Calculated properties

Task: estimate the GGA-PBEsol result for Cd2Ge2PAs3 (space group C2).
Answer: calculated E_g 0.0 eV

Task: estimate the WC result for Nb11Ta intermetallic (space group Cmmm).
Answer: density of states within about 0.4 eV of the Fermi energy 1.429 states/eV per atom

Q: What does r²SCAN+D3(BJ) give for WMoNbSSe5 (space group Cm) ((001) biaxial strain, ε = +3.6%)?
A: The mean atomic volume is 22 A^3/atom.

Q: What does r²SCAN give for Hf6Zn4InPb (space group I4/mmm) (+3% biaxial strain in the (001) plane)?
A: The (001) out-of-plane strain is -3.809 %.

Q: What does r²SCAN give for Pb3ZrTi2O9 (space group Pm) (+0.8% uniaxial strain along [001])?
A: The strain energy per atom is 0.287 meV atom⁻¹ and the uniaxial tensile stress (negative in compression) is 1.200 GPa.

Task: estimate the RPA@r²SCAN result for MoNi3 intermetallic (space group Pmmm).
Answer: E − E(Pmmn) 80.01 meV atom⁻¹

Q: What does PET-OMat-S (machine-learned potential) give for tantalum palladium antimonide (Ta2PdSb3) (space group P-4m2)?
A: The incompressibility is 125 GPa.

Task: estimate the GAM result for manganese cobalt germanide (MnCo4Ge6) (space group I-42m).
Answer: net magnetization 0.5 Bohr magnetons per atom

Task: estimate the MACE-MPA-0 (machine-learned potential) result for In4NAs2Sb (space group P-4m2).
Answer: mean atomic volume 27 A^3/atom

Q: What does SevenNet-0 (machine-learned potential) give for Zn6Te5Se (space group C2/m)?
A: The heat of formation is -0.2 eV/atom.

Task: estimate the WC result for Co3Ni intermetallic (space group P-6m2).
Answer: density of states within about 0.2 eV of the Fermi energy 0.965 states/eV per atom, avg. Fermi velocity v_F 3.031 10⁵ m/s, spin polarization around the Fermi energy -67.17 %, highest spin magnetic moment among all atomic sites 1.643 μ_B and orbital moment of the most magnetic element 0.079 μ_B

Q: What does PBEsol+DMFT give for titanium molybdenum tantalum silicide (TiMo2TaSi4) (space group Pmm2)?
A: The max. long-lived d moment (PM state) is 0.087 μ_B, the instantaneous d-shell moment (maximum over sites) is 1.725 μ_B and the quasiparticle mass enhancement factor m*/m_b is 1.085.

Q: What does mBEEF give for HfMoSn2Se8 (space group C2/m)?
A: The net magnetization is 0.2 Bohr magnetons per atom.

Task: estimate the rev-vdW-DF2 result for P4Te3 (space group R-3m).
Answer: mean atomic volume 23 A^3/atom

Q: What does rVV10 give for C6H7FO3 (space group P1)?
A: The average electron effective mass is 2.45 m_0.

Task: estimate the r²SCAN+D3(BJ) result for CHN5O3 (space group Cc) (-2.4% strain applied along the [001] axis).
Answer: strain energy per atom 0.343 meV atom⁻¹ and uniaxial tensile stress (negative in compression) -0.425 GPa

Task: estimate the HSE12s result for Pd4In3 (space group R-3) (+1.5% uniaxial strain along [1-100]).
Answer: calculated E_g 0.0 eV

Q: What does r²SCAN give for cesium thallium scandium chloride (Cs2TlScCl6) (space group P4/mmm)?
A: The mean atomic volume is 34 A^3/atom.

Task: estimate the MACE-MPA-0 (machine-learned potential) result for Fe6BGe2 (space group P-62m).
Answer: shear modulus (VRH average) 67.95 GPa, isotropic Young's modulus in the Voigt–Reuss–Hill (VRH) scheme 178.1 GPa, stiffness matrix element C11 224.6 GPa, stiffness matrix element C12 113.8 GPa, stiffness matrix element C13 128.1 GPa and stiffness matrix element C33 221.2 GPa

Task: estimate the optB88-vdW result for VSiCSn (space group Pmm2).
Answer: net magnetization 0.7 Bohr magnetons per atom

Q: What does r²SCAN give for barium sulfide (BaS) (space group P63mc)?
A: The mean atomic volume is 39 A^3/atom.
As measured, BaS (Fm-3m) has a volume of 32.58 Å³/atom (diffraction).

Q: What does PET-OMat-S (machine-learned potential) give for NbFe2Ni5 (space group I4/mmm)?
A: The shear modulus (VRH average) is 75.56 GPa, the isotropic Young's modulus in the Voigt–Reuss–Hill (VRH) scheme is 198.0 GPa, the stiffness matrix element C11 is 285.4 GPa, the stiffness matrix element C12 is 84.22 GPa, the stiffness matrix element C13 is 142.6 GPa and the stiffness matrix element C33 is 256.9 GPa.

Task: estimate the GGA-PBEsol result for Pd15AgSn4 intermetallic (space group P4/mmm).
Answer: heat of formation -0.4 eV/atom

Task: estimate the HSE result for Ti2Nb4Ni9 intermetallic (space group P-1).
Answer: density of states within about 0.4 eV of the Fermi energy 0.631 states/eV per atom

Q: What does DD-PBE0 give for Na4WO5 (space group I4)?
A: The calculated minimum vertical band gap is 6.879 eV.

Task: estimate the GGA-PBEsol result for AgLiK2Br2Cl2 (space group Pmm2).
Answer: calculated minimum vertical band gap 2.949 eV

Q: What does GGA-PBEsol give for Mn2Fe3Pt5 (space group P4/mmm) (remark: not the ground state)?
A: The mean atomic volume is 14 A^3/atom.

Q: What does N12 give for Hg7MgS4Se4 (space group P3m1)?
A: The calculated E_g is 0.0 eV.

Q: What does HISS give for potassium iron selenide (K2FeSe2) (space group Ibam) (remark: doubtful: it relaxed to a cell whose proportions differ from the given one's by over 8%)?
A: The calculated E_g is 2.1 eV.

Q: What does HSE give for Al2In3AsSb4 (space group Imm2) (lattice fixed to that of In3Ga2AsSb4)?
A: The photon energy at which the absorption coefficient reaches 10 μm⁻¹ is 1.895 eV, the reflectance R at λ = 589 nm is 38.53 %, the n(589 nm) is 4.122, the absorption index k at 589 nm is 0.768, the n(193 nm) is 0.939 and the absorption index k at 193 nm is 2.367.

Q: What does r²SCAN+rVV10 give for ScNi2 intermetallic (space group Fd-3m) (+2% strain applied along the [001] axis)?
A: The mean atomic volume is 13 A^3/atom.
In experiments on unstrained ScNi2 (Fd-3m), the volume is 13.72 Å³/atom (diffraction).

Task: estimate the HSE result for silver cadmium fluoride (Ag3Cd2F7) (space group I4/mmm) (P = 16 GPa).
Answer: calculated E_g 2.6 eV